Simulation summary

Formula & Symmetry & Functional & Volume [Å³ per atom] & expt. \\
\hline
Hf4PdAg & P4/mmm & r2SCAN meta-GGA & 19.9 & - \\
SrLaAlO4 & Cmcm & HSE06 hybrid DFT & 12.6 & - \\
monoclinic SnY$_{2}$Te$_{4}$ & C2/m & r2SCAN+rVV10 & 35.1 & - \\
tetragonal Al$_{8}$Pd$_{4}$Sr & I4/mmm & r2SCAN+rVV10 & 16.4 & - \\
double perovskite SmBa$_{2}$SbO$_{6}$ & - & r2SCAN+rVV10 & 15.4 & volume = 15.37 Å³/atom (diffraction) \\
CaCu5-type GdFe5 & P6/mmm & r2SCAN meta-GGA & 15.1 & volume = 14.36 Å³/atom (diffraction) \\
InI2 & Pnna & r2SCANh & 44.8 & volume = 42.98 Å³/atom (diffraction) \\
monoclinic CuLaSe$_{2}$ & P2$_{1}$/c & r2SCAN meta-GGA & 23.4 & volume = 23.06 Å³/atom (diffraction) \\
hexagonal Nb$_{3}$S$_{4}$ & P6$_{3}$/m & r2SCAN meta-GGA & 19.5 & - \\
monoclinic CdAg$_{2}$SiTe$_{2}$Se$_{2}$ & C2 & r2SCAN+rVV10 & 28.1 & - \\
tetragonal CuLa$_{3}$N$_{3}$ & P4/mmm & r2SCAN+rVV10 & 17.6 & - \\
orthorhombic TcMg$_{2}$Sc$_{3}$ & Cmmm & r2SCAN meta-GGA & 21.2 & - \\
rhombohedral InSb$_{2}$Te$_{4}$ & R$\bar{3}$m & r2SCAN+rVV10 & 31.9 & - \\
hexagonal Fe$_{12}$Nd$_{2}$P$_{7}$ & P$\bar{6}$ & r2SCAN meta-GGA & 13.2 & volume = 13.16 Å³/atom (diffraction) \\
rhombohedral Hf$_{3}$LaN$_{4}$ & R$\bar{3}$m & r2SCAN meta-GGA & 12.9 & - \\
orthorhombic SbSeBr & Pnma & rev-vdW-DF2 & 28.9 & - \\